Calculated properties

We ran r²SCAN on silver zinc tin sulfide (Ag2ZnSnS4) (space group I-42m) and found that its modulus of elasticity in shear is 18 GPa and its Young's modulus is 49 GPa.
When MgCoMnAlO6 (space group R-3) is calculated with r²SCAN, the modulus of elasticity in shear is 137 GPa and the Young's modulus is 343 GPa.
When the (100) surface plane of Rb2PbSn (space group C2/c) is calculated with r2SCAN+rVV10, the γ_surf is 0.2 J/m².
When AuGeN (space group P21/m) is calculated with the learned potential PET-MAD, at its own relaxed structure and not DFT's, the mean atomic volume of the MLFF-optimized structure is 15.07 Å3/atom, the MLIP formation energy (MLIP-relaxed structures) is -0.028 eV per atom and the MLIP energy above competing phases (MLIP-relaxed structures) is 64 meV per atom.
We ran r2SCAN+rVV10 on Na15Sn4ReO18F2 (space group P-1) and found that its modulus of elasticity in shear is 53 GPa and its Young's modulus is 129 GPa.
When iron oxybromide (FeOBr) (space group Pmmn) is calculated with r2SCAN+U+rVV10, by a search for non-collinear orders, the total magnetization from a noncollinear calculation is 0.00 μB per formula unit.
When MnFeSbO6 (space group Pmn21) is calculated with r2SCAN+U, the net magnetization is 0.0 μB/atom.
We ran the RPA on a second structure type (on r2SCAN's orbitals) on germanium monosulfide (GeS) (space group P63mc) (type: rock salt) and found that its relative energy of the rocksalt phase in the random-phase approximation is 55 meV per atom.
When CuGaAl2O5 (space group P3m1) is calculated with r²SCAN, the atomic volume is 10 Å3/atom.
We ran r²SCAN on Sc3AlCrN5 (space group P2/c) and found that its max. atomic moment is 2.33 μB, its saturation magnetization is 0.00 T and its magnetic energy difference ΔE = E_other − E_FM (lowest-energy other order) is -94 meV per magnetic atom.
When BeMnO2 (space group Pna21) (transition: Néel) is calculated with r2SCAN+U fit to orders, the molecular-field Néel point (fit to ordered spin states) is 579 K, the θ_CW (fit to energies of magnetic configurations) is -658 K, the magnon bandwidth from energy mapping is 61 meV and the spin-wave velocity v_sw from exchange constants fitted to different magnetic orders is 18.9 km/s.
When Si8C3F22 (space group C2) is calculated with rev-vdW-DF2, the density is 2.19 g/cc and the decomposition energy ΔE_d (compound minus competing phases) is 69 meV per atom.
When CsMnIrH6 (space group P213) is calculated with PET-OMat, harmonic, on a structure that the potential relaxed and DFT didn't, the MLIP-predicted lowest ω_opt(Γ) (< 0 if imaginary) is 35 1/cm, the highest Γ-point phonon frequency without LO-TO splitting (machine-learning potential) is 1965 1/cm, the minimum phonon frequency over cell-doubling q-points with a machine-learned interatomic potential (negative values denote imaginary frequencies) is 28 1/cm, the frequency of the most unstable phonon mode with a machine-learned interatomic potential (negative, or 0 if all modes are stable) is 0 1/cm, the highest phonon frequency from a machine-learned interatomic potential is 1967 1/cm and the mean phonon frequency ⟨ω⟩ (MLIP) is 745 1/cm.
When Y5C (space group C2/m) is calculated with r²SCAN, the max. atomic moment is 0.56 μB, the saturation magnetization is 0.00 T, the abs((N_↑ − N_↓)/(N_↑ + N_↓)) at E_F is 0.00 % and the magnetic energy difference ΔE = E_other − E_FM (lowest-energy other order) is -127 meV per magnetic atom.
We ran r²SCAN on potassium hexafluorophosphate (KPF6) (space group R-3) and found that its bulk elastic modulus is 22 GPa. In experiments on KPF6 (phase not stated), the bulk modulus is 15 GPa.
When the (201) surface plane of V6InSn (space group Pm-3) is calculated with PBEsol, the work function is 4.2 eV.
When Y3Au2Ga9 (space group Immm) is calculated with r²SCAN, the density is 8.11 g/cc, the decomposition energy ΔE_d (compound minus competing phases) is 19 meV per atom, the cohesive energy of the solid is 3.78 eV per atom and the electronic DOS g(E_F) is 0.28 per eV per atom.
When CoSi2P3 (space group Imm2) is calculated with PBEsol, the net magnetization is 0.0 μB/atom.
We ran r²SCAN on HfAl3Si (space group Pmmn) and found that its net magnetization is 0.0 μB/atom.
When Ta3MoS8 (space group Cm) is calculated with rev-vdW-DF2, the atomic volume is 19 Å3/atom.
When ordered Zr0.5Ti0.5O2 (space group C2/m) is calculated with r²SCAN, the atomic volume is 13 Å3/atom.
We ran r2SCAN+U on CuZnV2O6 (space group Cc) (remark: the magnetic order is undecided) and found that its max. atomic moment is 1.51 μB, its saturation magnetization is 0.10 T and its magnetic energy difference ΔE = E_other − E_FM (lowest-energy other order) is 0.0 meV per magnetic atom.
We ran r²SCAN on HfMnSi (space group Pnma) and found that its modulus of elasticity in shear is 105 GPa and its Young's modulus is 251 GPa.
When vanadium pentoxide (V2O5) (space group P321) is calculated with r2SCAN+rVV10, the calculated smallest direct band-gap energy E_g,dir is 2.30 eV. In the lab, V2O5 (Pmmn) shows a smallest direct gap of 2.3 eV (powder, diffuse reflectance).